{"compound": "FeF3", "space_group": "P-62c", "method": "r2SCAN+U", "volume [Å³ per atom]": 12.0, "experiment": "FeF3 (R-3c): volume = 12.98 Å³/atom (diffraction)"}
{"compound": "LiF", "space_group": "P63/mmc", "method": "DFT-r2SCAN", "energy of formation [eV per atom]": -3.13, "experiment": "LiF (Fm-3m): formation enthalpy = -145.7 kcal/mol (298 K)"}
{"compound": "CaMnSi (calcium manganese silicide)", "space_group": "P4/nmm", "method": "DFT-r2SCAN", "energy of formation [eV per atom]": -0.52}
{"compound": "aluminum oxyfluoride", "space_group": "I4/mmm", "method": "DFT-r2SCAN", "volume [Å³ per atom]": 10.0}
{"compound": "intermetallic MnFe4Co5", "space_group": "P4/m", "method": "DFT-r2SCAN", "energy of formation [eV per atom]": -0.23}
{"compound": "dibarium ferrite", "space_group": "P4/mmm", "method": "DFT-r2SCAN", "volume [Å³ per atom]": 14.2}
{"compound": "intermetallic Cr3Fe2Sn3", "space_group": "P63/mmc", "method": "DFT-PBE", "density [g/cm³]": 7.81, "energy above competing phases [meV/atom]": 215, "cohesive energy [eV/atom]": 3.75, "states at Fermi level [per eV per atom]": 0.93}
{"compound": "intermetallic Mn5Ni8Cu3Ga4", "space_group": "I4mm", "method": "DFT-PBE", "energy of formation [eV per atom]": -0.19}
{"compound": "intermetallic HfCoNi", "space_group": "I4mm", "system": "partner: Ru(0001), face: (1 1 0)", "method": "DFT-r2SCAN", "work of adhesion to Ru(0001) by r2SCAN [J/m²]": 4.40, "wetting ratio with Ru(0001) by r2SCAN": 0.78, "energy of the interface with Ru(0001) by r2SCAN [J/m²]": 0.35}
{"compound": "Ca9Sb4As2O2", "space_group": "I4/m", "method": "r2SCAN+rVV10", "net moment [μB per atom]": 0.00}
{"compound": "FeZrF6 (iron zirconium fluoride)", "space_group": "Immm", "method": "r2SCAN+U", "net moment [μB per atom]": 0.00}
{"compound": "Mn2Ni3Ge (manganese nickel germanide)", "space_group": "I4/mmm", "method": "DFT-PBE", "largest atomic moment [μB]": 3.22, "magnetisation [T]": 0.62, "size of the spin polarisation at Fermi level [%]": 40, "lead of parallel spins over the best other order [meV per magnetic atom]": -112}
{"compound": "MnCo4SiB2", "space_group": "I4/mcm", "method": "DFT-r2SCAN", "density [g/cm³]": 7.33, "energy above competing phases [meV/atom]": 110, "cohesive energy [eV/atom]": 5.18, "states at Fermi level [per eV per atom]": 0.33}
{"compound": "K3Mn2Cl7", "space_group": "I4/mmm", "method": "r2SCAN+U", "energy of formation [eV per atom]": -1.95}
{"compound": "CsCo2S2 (cesium cobalt sulfide)", "space_group": "I4/mmm", "method": "DFT-r2SCAN", "energy of formation [eV per atom]": -0.72}
{"compound": "europium iron arsenide", "space_group": "I4/mmm", "method": "DFT-r2SCAN", "energy of formation [eV per atom]": -0.65}